DFT-PBEsol run on SZO [#127] finished: shear modulus (Hill average) = 95.09 GPa, Young's modulus (Hill average) = 236.8 GPa, energy relative to the Pnma structure = 19.41 meV/atom, Poisson's ratio (Hill average) = 0.245, longitudinal speed of sound in a polycrystal = 7.171 km/s; vs experiment: SrZrO3 (Pnma): Poisson's ratio = 0.25; SrZrO3 (perovskite, Pnma): Young's modulus = 170 GPa
GFN1-xTB (tight binding) run on copper [#225] finished: shear modulus (Hill average) = 17.83 GPa, Young's modulus (Hill average) = 49.42 GPa, elastic constant C11 = 86.67 GPa, elastic constant C12 = 64.82 GPa, elastic constant C44 = 24.75 GPa, Poisson's ratio (Hill average) = 0.386; vs experiment: shear modulus = 44 GPa (approximate), Young's modulus = 117 GPa (bulk material), C11 = 169 GPa (cubic, single crystal, 298 K, adiabatic), C12 = 121.4 GPa (fcc), C44 = 75.4 GPa (at room temperature, by averaging published measurements, on single crystals), Poisson's ratio = 0.33 (fcc, approximate)
DFT-PBEsol run on chalcopyrite silver aluminium sulfide [#122] finished: shear modulus (Hill average) = 20.92 GPa, Young's modulus (Hill average) = 57.40 GPa, elastic constant C11 = 95.51 GPa, elastic constant C12 = 66.53 GPa, elastic constant C13 = 65.29 GPa
MACE-MPA-0 (machine-learned potential) run on Au2AgInSn [P-6m2] finished: shear modulus (Hill average) = 7.29 GPa, Young's modulus (Hill average) = 21.07 GPa, elastic constant C11 = 64.90 GPa, elastic constant C12 = 62.42 GPa, elastic constant C13 = 54.77 GPa, elastic constant C33 = 104.6 GPa
Stillinger-Weber (force field) run on Hg2STe2Zn [#156] finished: shear modulus (Hill average) = 17.62 GPa, Young's modulus (Hill average) = 47.44 GPa, elastic constant C11 = 72.42 GPa, elastic constant C12 = 38.38 GPa, elastic constant C13 = 39.04 GPa, elastic constant C33 = 87.10 GPa
PET-OMAD-S+D3(BJ) (machine-learned potential) run on hexagonal cadmium selenide finished: shear modulus (Hill average) = 12.94 GPa, Young's modulus (Hill average) = 36.03 GPa, elastic constant C11 = 73.34 GPa, elastic constant C12 = 50.60 GPa, elastic constant C13 = 42.32 GPa, elastic constant C33 = 86.61 GPa; vs experiment: shear modulus = 15.3 GPa, Young's modulus = 50 GPa, C11 = 74.1 GPa (hexagonal, single crystal, constant electric field), C12 = 46.1 GPa, C13 = 39.3 GPa (hexagonal, point group 6mm, single crystal), C33 = 84.3 GPa
PET-OMat-S+D3(BJ) (machine-learned potential) run on OSSn [#198] finished: shear modulus (Hill average) = 21.62 GPa, Young's modulus (Hill average) = 60.67 GPa, elastic constant C11 = 140.2 GPa, elastic constant C12 = 86.61 GPa, elastic constant C44 = 18.72 GPa, Poisson's ratio (Hill average) = 0.403
SevenNet-0 (machine-learned potential) run on BiPb [#123] finished: shear modulus (Hill average) = 5.23 GPa, Young's modulus (Hill average) = 15.12 GPa, elastic constant C11 = 56.53 GPa, elastic constant C12 = 39.12 GPa, elastic constant C13 = 43.01 GPa, elastic constant C33 = 47.24 GPa
PET-OMat-S (machine-learned potential) run on MoO9Se2 [#65] finished: shear modulus (Hill average) = 101.0 GPa, Young's modulus (Hill average) = 236.9 GPa, Poisson's ratio (Hill average) = 0.172, longitudinal speed of sound in a polycrystal = 7.894 km/s, transverse speed of sound in a polycrystal = 4.966 km/s, elastic Debye temperature = 684.6 K
GFN1-xTB (tight binding) run on As6Ga5In [#156] finished: shear modulus (Hill average) = 26.97 GPa, Young's modulus (Hill average) = 70.10 GPa, elastic constant C11 = 98.34 GPa, elastic constant C12 = 39.39 GPa, elastic constant C13 = 34.84 GPa, elastic constant C33 = 110.2 GPa
DFT (LDA) run on AlAsPTl [#25] finished: shear modulus (Hill average) = 32.53 GPa, Young's modulus (Hill average) = 84.12 GPa, Poisson's ratio (Hill average) = 0.293, longitudinal speed of sound in a polycrystal = 4.387 km/s, transverse speed of sound in a polycrystal = 2.374 km/s
SevenNet-0 (machine-learned potential) run on TiWB3 [Cmcm] finished: shear modulus (Hill average) = 76.18 GPa, Young's modulus (Hill average) = 210.2 GPa
DFT-PBE run on ordered CuIn0.5Al0.5O2 [#12] finished: shear modulus (Hill average) = 52.45 GPa, Young's modulus (Hill average) = 139.8 GPa, Poisson's ratio (Hill average) = 0.332, longitudinal speed of sound in a polycrystal = 6.086 km/s, transverse speed of sound in a polycrystal = 3.050 km/s
PET-OMAD-S+D3(BJ) (machine-learned potential) run on Ge3Si3N8 [R-3m] finished: shear modulus (Hill average) = 208.7 GPa, Young's modulus (Hill average) = 497.8 GPa, elastic constant C11 = 587.3 GPa, elastic constant C12 = 133.9 GPa, elastic constant C13 = 88.04 GPa, elastic constant C33 = 636.5 GPa
SevenNet-l3i5+D3(BJ) (machine-learned potential) run on Ga2InO6Sc [#146] finished: shear modulus (Hill average) = 69.55 GPa, Young's modulus (Hill average) = 183.2 GPa, elastic constant C11 = 303.1 GPa, elastic constant C12 = 154.7 GPa, elastic constant C13 = 101.2 GPa, elastic constant C33 = 220.6 GPa
SevenNet-0 (machine-learned potential) run on AlMnNiTa [#216] finished: shear modulus (Hill average) = 37.80 GPa, Young's modulus (Hill average) = 106.4 GPa, elastic constant C11 = 227.2 GPa, elastic constant C12 = 174.8 GPa, elastic constant C44 = 48.34 GPa, Poisson's ratio (Hill average) = 0.408
SevenNet-l3i5 (machine-learned potential) run on C5Si4Zr [#82] finished: shear modulus (Hill average) = 88.80 GPa, Young's modulus (Hill average) = 230.0 GPa, elastic constant C11 = 285.0 GPa, elastic constant C12 = 126.8 GPa, elastic constant C13 = 149.8 GPa, elastic constant C33 = 260.8 GPa
DFT (LDA) run on antifluorite dipotassium oxide finished: shear modulus (Hill average) = 16.29 GPa, Young's modulus (Hill average) = 42.85 GPa, elastic constant C11 = 75.53 GPa, elastic constant C12 = 20.13 GPa, elastic constant C44 = 11.25 GPa
MEAM (force field) run on CoCu [#164] finished: shear modulus (Hill average) = 65.40 GPa, Young's modulus (Hill average) = 174.8 GPa, highest zone-centre vibration of the computed cell = 261.0 cm⁻¹, energy relative to the P63/mmc order = -56.11 meV/atom
PET-OMat-S (machine-learned potential) run on Fe3MnNi3Pd [#99] finished: shear modulus (Hill average) = 73.29 GPa, Young's modulus (Hill average) = 193.4 GPa, elastic constant C11 = 288.4 GPa, elastic constant C12 = 65.90 GPa, elastic constant C13 = 160.4 GPa, elastic constant C33 = 284.6 GPa
SevenNet-l3i5 (machine-learned potential) run on Al2Mg3O6 [#160] finished: shear modulus (Hill average) = 53.59 GPa, Young's modulus (Hill average) = 144.2 GPa, elastic constant C11 = 230.1 GPa, elastic constant C12 = 146.9 GPa, elastic constant C13 = 91.97 GPa, elastic constant C33 = 276.3 GPa
PET-MAD-S 1.6 (machine-learned potential) run on INPb2 [#166] finished: shear modulus (Hill average) = 19.54 GPa, Young's modulus (Hill average) = 52.13 GPa, elastic constant C11 = 72.22 GPa, elastic constant C12 = 46.80 GPa, elastic constant C13 = 35.09 GPa, elastic constant C33 = 92.77 GPa
MACE-MPA-0 (machine-learned potential) run on La2CoSiO6 [P4/mmm] finished: shear modulus (Hill average) = 69.26 GPa, Young's modulus (Hill average) = 181.9 GPa, elastic constant C11 = 249.3 GPa, elastic constant C12 = 113.8 GPa, elastic constant C13 = 117.3 GPa, elastic constant C33 = 268.1 GPa
PET-OMat-S (machine-learned potential) run on CoGe2Re [#4] finished: shear modulus (Hill average) = 72.69 GPa, Young's modulus (Hill average) = 190.8 GPa
MACE-MPA-0 (machine-learned potential) run on SnSrTi2O6 [P4/mmm] finished: shear modulus (Hill average) = 91.85 GPa, Young's modulus (Hill average) = 235.4 GPa, elastic constant C11 = 303.9 GPa, elastic constant C12 = 113.7 GPa, elastic constant C13 = 115.3 GPa, elastic constant C33 = 317.9 GPa
MACE-MPA-0 (machine-learned potential) run on F12HfSnTl4 [#164] finished: shear modulus (Hill average) = 9.55 GPa, Young's modulus (Hill average) = 25.33 GPa, elastic constant C11 = 39.67 GPa, elastic constant C12 = 22.37 GPa, elastic constant C13 = 15.52 GPa, elastic constant C33 = 34.69 GPa
PET-OMat-S (machine-learned potential) run on GeNi3Pd3Si2 [#6] finished: shear modulus (Hill average) = 52.29 GPa, Young's modulus (Hill average) = 142.1 GPa
PET-OMAD-S (machine-learned potential) run on CsSn2PCl6 [P4/mmm] finished: shear modulus (Hill average) = 8.66 GPa, Young's modulus (Hill average) = 23.44 GPa, elastic constant C11 = 62.57 GPa, elastic constant C12 = 4.94 GPa, elastic constant C13 = 11.92 GPa, elastic constant C33 = 55.94 GPa
PET-OMat-S (machine-learned potential) run on AsIrNi [#129] finished: shear modulus (Hill average) = 49.84 GPa, Young's modulus (Hill average) = 138.4 GPa, elastic constant C11 = 252.5 GPa, elastic constant C12 = 178.4 GPa, elastic constant C13 = 169.4 GPa, elastic constant C33 = 328.3 GPa
MACE-MPA-0 (machine-learned potential) run on FeO2Zn [#123] finished: shear modulus (Hill average) = 34.48 GPa, Young's modulus (Hill average) = 96.21 GPa, elastic constant C11 = 220.2 GPa, elastic constant C12 = 119.8 GPa, elastic constant C13 = 136.8 GPa, elastic constant C33 = 161.5 GPa
PET-OMAD-S (machine-learned potential) run on Au2BiIn3 [#160] finished: shear modulus (Hill average) = 11.43 GPa, Young's modulus (Hill average) = 32.41 GPa, elastic constant C11 = 79.75 GPa, elastic constant C12 = 57.89 GPa, elastic constant C13 = 58.30 GPa, elastic constant C33 = 79.83 GPa
SevenNet-0 (machine-learned potential) run on Ba4O8SnZr [#12] finished: shear modulus (Hill average) = 50.88 GPa, Young's modulus (Hill average) = 130.2 GPa, Poisson's ratio (Hill average) = 0.280, longitudinal speed of sound in a polycrystal = 5.230 km/s, transverse speed of sound in a polycrystal = 2.893 km/s, elastic Debye temperature = 370.9 K